Computed values

crystal; symmetry; case; theory; remark; E_vac − EF [eV]; lab value
(11-20) EuGe2-type barium disilicide surface; -; 10.1 Å film; r2SCAN; -; 3.08; -
NaBi; P4/mmm; (110) surface, 4.8 Å film; r2SCAN; doubtful; 2.85; -
Si2C3; -; (001) surface slab, about 8 Å thick, with Sn for the outermost Si; revPBE; -; 3.80; -
(110) AlCoAg surface; I4mm; 6.1 Å film; PBE; -; 4.43; -
cadmium oxide (CdO); Fm-3m; (110) surface, 5.1 Å film; PBE; -; 4.79; -
(001) CuAl surface; C2/m; 13.0 Å film; rVV10; -; 4.60; -
orthorhombic NiGe; Pnma; (001) surface, 11.5 Å film; RPBE; -; 4.12; -
(10-10) ordered W0.5Mo0.5N surface; P-3m1; 7.3 Å film; PBEsol; -; 4.65; -
lithium iron arsenide (LiFeAs); P4/nmm; (100) surface, 5.6 Å film; PBE; doubtful; 4.13; -
CuSe; P4/nmm; sheet, 2 layers; PBE; -; 5.48; -
(100) B27 titanium monosilicide surface; -; 6.5 Å film; LDA; -; 3.23; -
rhenium ditelluride (ReTe2); Pa-3; (001) surface, 13.1 Å film; optB88-vdW; -; 4.69; -
ZrN; P63/mmc; (10-10) surface, 11.0 Å film; PBEsol; -; 4.04; ZrN (Fm-3m): work function 3.9 eV
(100) NiPtSi2 surface; Pmn21; 7.0 Å film; RPBE; -; 4.73; -
(010) CrB-type zirconium monosilicide surface; -; 10.0 Å film; PBE; -; 3.22; -
MgLaAuAl; F-43m; (110) surface, 7.6 Å film; revPBE; -; 3.06; -
CuAsS; -; (001) surface slab, about 11 Å thick; PBEsol; -; 4.87; -
(001) C54 titanium disilicide surface; -; 6.4 Å film; PBE; -; 3.79; TiSi2 (Fddd): work function 3.95 eV
(100) body-centered tetragonal indium surface; -; 7.7 Å film; r2SCAN; -; 4.00; In (I4/mmm): work function 4.12 eV
MoNbS4; C2/m; 2D sheet, 1 layer; LDA; -; 6.25; -
Al3Ru2; -; (001) surface slab, about 7 Å thick, with Ge for the outermost Al; PBE; -; 4.40; -
LiAl3; -; (100) film, about 10 Å thick, with Mg for the outermost Al; PBE; -; 3.82; -
gallium(II) sulfide (GaS); -; As-for-S substitution in a sheet, under +1.2% of biaxial strain in its plane, 25% As; HSE03; -; 5.91; -
(10-10) α-manganese telluride surface; -; 14.6 Å film; PBE; not the ground state; 4.66; MnTe (P63/mmc): work function 5.14 eV (film, UPS)
(001) Pd4Se surface; P-421c; 8.5 Å film; PBEsol; -; 4.84; -
(11-20) NiPd2IrSi2 surface; P3m1; 5.9 Å film; PBE; -; 4.83; -
MoP; P-6m2; (11-20) surface, 9.6 Å film; revPBE; -; 4.52; -
(0001) D019 Co3Nb surface; -; 4.1 Å film; PBEsol; -; 4.75; -
(111) L12 SnPd3 surface; Pm-3m; 9.2 Å film; HSE06; -; 4.80; -
(0001) rhombohedral bismuth surface; R-3m; 15.5 Å film; PBEsol; -; 4.13; Bi (A7, R-3m): work function 4.36 eV (photoelectric)
vanadium disulfide (VS2); -; 2D sheet; PBEsol; -; 5.51; -
cuprostibite (dicopper antimonide); -; (100) surface, 9.9 Å film; PBEsol; -; 4.63; -